DFT results

* Ni15Ti4O24 (space group No. 164): r2SCAN+U mean free path at which the normalized cumulative κ_ph reaches 0.5 at 300 K in r²SCAN+U BTE calculations 137.0 nm, relative weight of four-phonon processes in the scattering of heat-conducting phonons at 300 K (r2SCAN+U Boltzmann transport) 3.1 %, κ_lat/α_linear (300 K, r2SCAN+U) 2.16 MW/m
* ordered Sr0.5Ca1.5AlGeO6 (11-23) surface (space group No. 160): r2SCAN+rVV10 specific surface energy 1.36 J m-2
* Ca3GeO (space group No. 62): DFT-r2SCAN theoretical minimum direct band gap 0.44 eV [experimental value: Ca3GeO (Imma): band gap = 0.8 eV (powder, diffuse reflectance)]
* ZnSi4C3N2 (space group No. 36): DFT-r2SCAN density 3.89 g cm⁻³, signed distance to the hull of all other phases (positive above) 65 meV atom⁻¹, crystal binding energy relative to isolated atoms 5.78 eV per atom